Simulation summary

Task: estimate the HSE06 hybrid DFT result for cubic CsAlSiO<sub>4</sub> in F-43m, cubic.
Answer: cell volume per atom 16.8 Å³/atom
Experimentally, CsAlSiO4 (Pna21) has a volume of 16.22 Å³/atom (diffraction).

Q: What does HSE06+D3 give for hexagonal WMoSe<sub>4</sub> in P-6m2, hexagonal?
A: The cell volume per atom is 18.9 Å³/atom.

Task: estimate the r2SCAN meta-GGA result for antiperovskite La<sub>3</sub>InN.
Answer: cell volume per atom 27.2 Å³/atom
As measured, it has a volume of 26.96 Å³/atom (diffraction).

Task: estimate the r2SCAN+U result for Ac2CoFeO6 in C2/m.
Answer: cell volume per atom 12.1 Å³/atom

Q: What does r2SCAN+rVV10 give for hexagonal GeSiAs<sub>2</sub> in P6<sub>3</sub>/mmc, hexagonal?
A: The cell volume per atom is 23.6 Å³/atom.

Q: What does r2SCAN meta-GGA give for tetragonal LaPdSi<sub>3</sub> in I4mm, tetragonal?
A: The cell volume per atom is 18.4 Å³/atom.

Q: What does r2SCAN meta-GGA give for tetragonal Li<sub>2</sub>BaSnS<sub>4</sub> in I-42m, tetragonal?
A: The cell volume per atom is 24.0 Å³/atom.

Task: estimate the r2SCAN meta-GGA result for cubic YTh<sub>3</sub>C<sub>4</sub> in Pm-3m, cubic.
Answer: cell volume per atom 18.4 Å³/atom

Task: estimate the r2SCAN meta-GGA result for rhombohedral Ba<sub>8</sub>Pd<sub>3</sub> in R-3, rhombohedral.
Answer: cell volume per atom 46.2 Å³/atom

Task: estimate the r2SCAN meta-GGA result for Hg3SnF6 in Pnnm (no spin).
Answer: cell volume per atom 17.6 Å³/atom

Q: What does r2SCAN meta-GGA give for tetragonal ScOBr in P4/nmm, tetragonal?
A: The cell volume per atom is 18.8 Å³/atom.
In experiments on ScOBr (Pmmn), the volume is 20.36 Å³/atom (293 K, diffraction).

Task: estimate the r2SCAN meta-GGA result for KAuSe in Pmma.
Answer: cell volume per atom 29.8 Å³/atom
Experiment gives KAuSe (Cmcm) a volume of 29.27 Å³/atom (diffraction).